With PBEsol, we obtain for Cu2HgSiS2Se2 (Fmm2) a wavenumber of the lowest-lying optical phonon at the Brillouin zone centre (negative if imaginary) of 32.61 1/cm.

Experimentally, SrNiSn3 (I4mm) has a = 4.74, c = 10.88 Å (single crystal, single-crystal X-ray diffraction). Calculations on the Sr-Ni-Sn compound SrNiSn3 (I4mm) with r2SCAN yield a cell parameter a of 4.752 Å, a c of 10.89 Å, a D_calc of 6.787 g/cm3 and a mean nearest-neighbor separation of 2.714 Å.

With PBEsol, we obtain for Pb2SiC (R3m) a volume of 21.1 Å³/atom.

Calculations on ZnGa2SeTe3 (C2) with PBEsol (remark: doubtful) yield an orientationally averaged effective hole mass (harmonic average) of 0.207 m_e.